Calculated properties

We ran PBEsol+DMFT at 600 K, paramagnetic on I6MnNaTi (P312, #149) (double counting: following, kelvin: 600) and found that its paramagnetic DFT+DMFT gap is 0.5 eV, its maximum persistent local magnetic moment along one axis in the paramagnetic state (DMFT) is 4.8 μ_B and its largest equal-time local moment along one axis in DMFT is 4.86 μ_B. When iron telluride (I-4m2, #119) (double counting: following, kelvin: 600) is calculated with PBEsol+DMFT at 600 K, paramagnetic, the paramagnetic DFT+DMFT gap is 1.0 eV, the maximum persistent local magnetic moment along one axis in the paramagnetic state (DMFT) is 3.7 μ_B and the largest equal-time local moment along one axis in DMFT is 3.79 μ_B. When manganese orthovanadate (R-3m, #166) (double counting: following, kelvin: 600) is calculated with PBEsol+DMFT at 600 K, paramagnetic, the paramagnetic DFT+DMFT gap is 2.8 eV, the maximum persistent local magnetic moment along one axis in the paramagnetic state (DMFT) is 4.8 μ_B and the largest equal-time local moment along one axis in DMFT is 4.82 μ_B. When KNi3TeO8 (R-3) (double counting: following, kelvin: 600) is calculated with PBEsol+DMFT at 600 K, paramagnetic, the paramagnetic DFT+DMFT gap is 0.5 eV, the maximum persistent local magnetic moment along one axis in the paramagnetic state (DMFT) is 1.0 μ_B and the largest equal-time local moment along one axis in DMFT is 1.37 μ_B. When RhGe3O8 (Cmmm) (double counting: following, kelvin: 600) is calculated with PBEsol+DMFT at 600 K, paramagnetic, the paramagnetic DFT+DMFT gap is 0.7 eV, the maximum persistent local magnetic moment along one axis in the paramagnetic state (DMFT) is 0.8 μ_B and the largest equal-time local moment along one axis in DMFT is 1.41 μ_B. We ran PBEsol+DMFT at 600 K, paramagnetic on Mn2MoO4 (Fd-3m) (double counting: following, kelvin: 600) and found that its paramagnetic DFT+DMFT gap is 1.3 eV, its maximum persistent local magnetic moment along one axis in the paramagnetic state (DMFT) is 4.8 μ_B and its largest equal-time local moment along one axis in DMFT is 4.83 μ_B. When Al2CrO4 (I4_1/amd, #141) (double counting: following, kelvin: 600) is calculated with PBEsol+DMFT at 600 K, paramagnetic, the paramagnetic DFT+DMFT gap is 2.5 eV, the maximum persistent local magnetic moment along one axis in the paramagnetic state (DMFT) is 3.9 μ_B and the largest equal-time local moment along one axis in DMFT is 3.92 μ_B. We ran PBEsol+DMFT at 600 K, paramagnetic on AsBiCoO6 (P312, #149) (double counting: following, kelvin: 600) and found that its paramagnetic DFT+DMFT gap is 0.0 eV, its maximum persistent local magnetic moment along one axis in the paramagnetic state (DMFT) is 1.0 μ_B and its largest equal-time local moment along one axis in DMFT is 1.52 μ_B. When Hf2MnO6Sr (Cmcm, #63) (double counting: following, kelvin: 600) is calculated with PBEsol+DMFT at 600 K, paramagnetic, the paramagnetic DFT+DMFT gap is 4.7 eV, the maximum persistent local magnetic moment along one axis in the paramagnetic state (DMFT) is 4.9 μ_B and the largest equal-time local moment along one axis in DMFT is 4.87 μ_B. We ran PBEsol+DMFT at 600 K, paramagnetic on CrNa3O4 (I-42m, #121) (double counting: following, kelvin: 600) and found that its paramagnetic DFT+DMFT gap is 0.0 eV, its DMFT mass renormalization is 2.1, its γ_DMFT per f.u. is 62.1 mJ/(mol K²), its maximum persistent local magnetic moment along one axis in the paramagnetic state (DMFT) is 0.9 μ_B and its largest equal-time local moment along one axis in DMFT is 1.77 μ_B. We ran PBEsol+DMFT at 600 K, paramagnetic on cubic perovskite rubidium cobalt fluoride (double counting: following, kelvin: 600) and found that its paramagnetic DFT+DMFT gap is 6.0 eV, its maximum persistent local magnetic moment along one axis in the paramagnetic state (DMFT) is 2.9 μ_B and its largest equal-time local moment along one axis in DMFT is 2.94 μ_B. When O3-NaCrO2 (R-3m) (double counting: following, kelvin: 600) is calculated with PBEsol+DMFT at 600 K, paramagnetic, the paramagnetic DFT+DMFT gap is 2.8 eV, the maximum persistent local magnetic moment along one axis in the paramagnetic state (DMFT) is 2.9 μ_B and the largest equal-time local moment along one axis in DMFT is 3.06 μ_B. In the lab, Li2MnO3 (C2/m) shows an optical gap of 2.03 eV (roughly, at an unstated temperature, from the optical absorption edge). We ran PBEsol+DMFT at 600 K, paramagnetic on monoclinic Li2MnO3 (double counting: following, kelvin: 600) and found that its paramagnetic DFT+DMFT gap is 2.4 eV, its maximum persistent local magnetic moment along one axis in the paramagnetic state (DMFT) is 2.9 μ_B and its largest equal-time local moment along one axis in DMFT is 3.15 μ_B. When Na2RuO4 (Fd-3m) (double counting: following, kelvin: 600) is calculated with PBEsol+DMFT at 600 K, paramagnetic, the paramagnetic DFT+DMFT gap is 0.3 eV, the maximum persistent local magnetic moment along one axis in the paramagnetic state (DMFT) is 1.3 μ_B and the largest equal-time local moment along one axis in DMFT is 1.94 μ_B. We ran PBEsol+DMFT at 600 K, paramagnetic on KNiO2 (C2/m, #12) (double counting: following, kelvin: 600) and found that its paramagnetic DFT+DMFT gap is 1.8 eV, its maximum persistent local magnetic moment along one axis in the paramagnetic state (DMFT) is 1.1 μ_B and its largest equal-time local moment along one axis in DMFT is 1.35 μ_B. In the lab, FeS (phase not stated) shows a band gap of 0.1 eV. When FeS (P42/mnm) (double counting: following, kelvin: 600) is calculated with PBEsol+DMFT at 600 K, paramagnetic, the paramagnetic DFT+DMFT gap is 0.0 eV, the maximum persistent local magnetic moment along one axis in the paramagnetic state (DMFT) is 3.5 μ_B and the largest equal-time local moment along one axis in DMFT is 3.59 μ_B.